DFT results

## Fr2TlInCl6 in Fm-3m
PBEsol+D3(BJ)-ATM+SOC results
bulk modulus: 25 GPa

## BaPtSb2 in P2/m
GGA-PBEsol results
remark: without LO-TO splitting
highest zone-center phonon frequency: 183 cm⁻¹

## Zr3S4Te2 in P-3m1
r²SCAN+rVV10 results
lattice constant a: 3.768 Å
lattice constant c: 18.65 Å
density: 4.757 g/cm³
mean distance to the nearest neighbour: 2.640 Å
shortest distance from Te to its first shell of neighbours: 2.907 Å
longest distance from Te to its first shell of neighbours: 2.907 Å

## KTlTeSe4 in Cm, +0.8% biaxial strain in the (001) plane
r2SCAN meta-GGA results
volume: 30.8 Å³ per atom

## MgFeO2 in P4/mmm
r2SCAN meta-GGA results
remark: doubtful: the run may have ended in a false, metastable or unconverged electronic or spin state
net magnetic moment: 1.00 μB per atom

## Cu2ZnSnSe2S2 in Pmn2_1
GGA-PBEsol results
formation energy: -0.41 eV per atom

## LiScAuAl in F-43m
MACE-MPA-0 (machine-learned potential) results
remark: without LO-TO splitting
highest zone-center phonon frequency: 353 cm⁻¹

## TiAu4 in I4/m, +2.4% biaxial strain in the (110) plane, other dimensions held
r2SCAN meta-GGA results
energy relative to the unstrained cell: 19.72 meV/atom
mean in-plane stress, positive in tension: 7.203 GPa

## RuIr2CuAl4 in P4mm
r2SCAN meta-GGA results
density of states within about 0.2 eV of the Fermi level: 0.223 states/eV per atom

## Si6GeSn5 in P3m1
PBEsol+SOC results
computed band gap: 0.00 eV

## BaSrCu2S2F2 in P4mm
r2SCAN meta-GGA results
lowest optical phonon at the zone centre (negative if imaginary): 57.50 cm⁻¹
mean electronic relative permittivity: 5.008
long-wavelength refractive index (mean over directions): 2.238
birefringence (extraordinary less ordinary index): -0.345

## GaNbO4 in I4_1md
GGA-PBEsol results
elastic Debye temperature: 581.0 K

## Zr3Ti5N4 in Imm2
DFT-LDA results
remark: doubtful: it includes the strain energy of another functional's geometry
energy of mixing from Zr2N and Ti2N in the P42/mnm structure: 44.60 meV/atom

## Sr2SnI6 in C2/m, -1.5% biaxial strain in the (001) plane
r²SCAN+D3(BJ) results
lattice constant a: 19.17 Å
lattice constant b: 4.608 Å
lattice constant c: 9.019 Å
density: 4.445 g/cm³
mean distance to the nearest neighbour: 3.224 Å
shortest distance from I to its first shell of neighbours: 3.183 Å

## VIr3 in Pm-3m, +1.5% uniaxial strain along [001]
rSCAN results
computed band gap: 0.00 eV

## GdHBr2 in P6_3/mmc
LDA (VWN) results
largest spin moment on one atom: 6.953 μB

## InS in Pnnm
B1WC results
computed smallest direct gap: 2.603 eV
observed: smallest direct gap = 2.58 eV (orthorhombic, single crystal, 10 K, optical absorption)

## BaAg2SeTe in P3m1
HSE06 hybrid DFT results
volume: 29.2 Å³ per atom

## YScInN3 in I4mm, +1.6% biaxial strain in the (001) plane
GGA-PBEsol results
energy relative to the unstrained cell: 5.789 meV/atom
mean in-plane stress, positive in tension: 4.603 GPa

## NbMoS3Se in P3m1
rev-vdW-DF2 results
formation energy: -1.04 eV per atom

## Si3GeO8 in P1
HSE06 hybrid DFT results
formation energy: -2.61 eV per atom

## Ba3Mg2As4 in C2/m, at 3 GPa
GGA-PBEsol results
volume: 27.0 Å³ per atom

## TaAu in P4/nmm, +1.2% uniaxial strain along [100]
GGA-PBEsol results
density of states within about 0.2 eV of the Fermi level: 0.757 states/eV per atom
mean Fermi velocity: 5.221 10⁵ m/s
energy relative to the unstrained cell: 1.728 meV/atom
uniaxial stress, positive in tension: 2.186 GPa

## TiVBr6 in P-31m
DFT-LDA results
largest spin moment on one atom: 2.037 μB